Calculated properties

Calculations on SnBaO3 (C2/c, monoclinic) with DFT-PBEsol yield a volume of 16.6 Å³ per atom. Measurements on SnBaO3 (Pm-3m) find a volume of 13.87 Å³/atom (diffraction).
Calculations on a two-dimensional structure of Bi2Te3 (Pnma, orthorhombic) (1L) with rVV10 yield a calculated band gap of 1.01 eV. Experiment gives Bi2Te3 (rhombohedral tetradymite, R-3m) a band gap of 0.14 eV (film, 10 layers, 300 K, ARPES).
With DFT (r2SCAN), we obtain for the (100) LiCl2 surface (P-1, triclinic) (slab thickness = 17.5 Å) a surface energy of 0.15 J/m².
With r²SCAN+D3(BJ), we obtain for a neutral F vacancy (12-fold site) in Na2ThF6 (P321) (27-atom cell, from the pure elements) a formation energy of 6.76 eV.